Computed values

formula & symmetry & case & theory & remark & result & measured \\
\hline
bct Si & I4/mmm & - & Tersoff (force field) & - & volume 21.3 Å^3/atom & Si (Fd-3m): volume 20.02 Å³/atom (298 K, diffraction) \\
Cu-Ag-Zn-In compound CuAgZnIn & F-43m & - & DFT (PBEsol) & - & DOS near EF (about ±0.2 eV) 0.184 states/eV per atom; C11 102.9 GPa; C12 104.9 GPa; C44 32.60 GPa & - \\
magnesium aluminum tin oxide (MgAl2SnO6) & R3 & (0001) biaxial strain, ε = +0.5% & MACE-MPA-0 (machine-learned potential) & - & volume 10.2 Å^3/atom & - \\
gallium aluminum phosphide (Ga5AlP6) & C222 & - & vdW-DF3-opt1 & - & calculated lowest direct band-gap energy E_dir 1.585 eV & - \\
Y2Sc2Ge2N & I4/mmm & - & r2SCAN+SOC & - & ΔHf -1.36 eV/atom & - \\
Bi4O4TeS & Cmmm & - & MVS & - & calculated band gap 0.95 eV & - \\
platinum telluride (PtTe) & P4_2/mmc & - & mTASK & - & DOS near EF (about ±0.2 eV) 0.066 states/eV per atom & - \\
Ta3W5 & I-4m2 & - & BEEF-vdW & - & DOS near EF (about ±0.2 eV) 0.473 states/eV per atom & - \\
LuFCl2 & C2/c & at a pressure of 4 GPa & r2SCAN meta-GGA & - & first-shell Cl bond distance (max.) 3.340 Å; ΔV/V -5.300 % & - \\
wurtzite CdSe & P63mc & -1% biaxial strain in the (10-10) plane & r2SCAN meta-GGA & - & volume 28.6 Å^3/atom & unstrained CdSe (P63mc): volume 28.05 Å³/atom (diffraction) \\
La-Ir-Al compound LaIr5Al2 & I4/mmm & - & HSE06 hybrid DFT & - & volume 15.4 Å^3/atom & - \\
Ru-Pt compound Ru5Pt & P-6m2 & - & r2SCAN meta-GGA & - & DOS near EF (about ±0.2 eV) 0.891 states/eV per atom; direction-averaged Drude plasma frequency 7.286 eV; in-plane Drude plasma frequency 7.896 eV; unscreened plasma frequency along c 5.880 eV; directionally averaged resistivity–mean free path product 5.564 10⁻¹⁶ Ω m²; in-plane ρ0 × λ (⊥ c) 4.812 10⁻¹⁶ Ω m² & - \\
bismuth molybdenum nitride (BiMoN3) & Pmc2_1 & - & DFT (PBEsol) & doubtful & average high-frequency dielectric constant 15.84; directionally averaged long-wavelength refractive index 3.979 & - \\
CdHg2S2Se & C2 & - & DFT (PBEsol) & - & ΔHf -0.31 eV/atom & - \\
magnesium vanadium tantalum nitride (Mg2VTaN4) & P2/m & - & MS-PBEl & doubtful: it includes the strain energy of another functional's geometry & ΔHf -1.00 eV/atom & - \\
tantalum titanium vanadium nitride (Ta2Ti2VN5) & P-6m2 & - & DFT-LDA & - & DOS near EF (about ±0.2 eV) 0.525 states/eV per atom & - \\